{"formula": "wurtzite CdTe", "sg": "P63mc", "xc": "PBEsol", "volume [Å³ per atom]": 34, "experimental value": "CdTe (F-43m): volume 34.01 Å³/atom (diffraction)"}
{"formula": "ScAuZnO4", "sg": "R3m", "xc": "PBEsol", "volume [Å³ per atom]": 13}